C7H12N2O3 (P-1): theory against experiment

Volume. Calculations give 8.27 Å³/atom with r2SCAN+rVV10. Experiment gives 8.86 Å³/atom (173 K, diffraction).